{"formula": "HfTaTi2O8", "sg": "C2/m", "case": "+4.5% biaxial strain in the (001) plane", "xc": "DFT-PBEsol", "magnetic moment [μB/atom]": 0.08}
{"formula": "MnNi6Sn", "sg": "P4/mmm", "xc": "rSCAN", "magnetic moment [μB/atom]": 0.78}
{"formula": "Co5Pt2", "sg": "C2/m", "xc": "DFT (r2SCAN)", "magnetic moment [μB/atom]": 1.45}
{"formula": "CoNi2Ga", "sg": "P4/mmm", "case": "-1% (001) biaxial strain", "xc": "DFT-PBEsol", "magnetic moment [μB/atom]": 0.45}
{"formula": "Hf2Mn3Ir", "sg": "R-3m", "case": "magnetic moments in a 120° arrangement", "xc": "AM05", "magnetic moment [μB/atom]": 0.00}
{"formula": "L10 NiPt", "measured": "Ni0.5Pt0.5 (alloy, Fm-3m): saturation moment per atom = 0.22 μB (average moment per atom)", "xc": "WC", "magnetic moment [μB/atom]": 0.50}
{"formula": "VRhAu", "sg": "I4mm", "case": "at the lattice parameters of NbRhAu", "xc": "PBEsol+SOC", "magnetic moment [μB/atom]": 0.13}
{"formula": "VRuCoIn", "sg": "P4mm", "xc": "DFT (LDA)", "magnetic moment [μB/atom]": 0.23}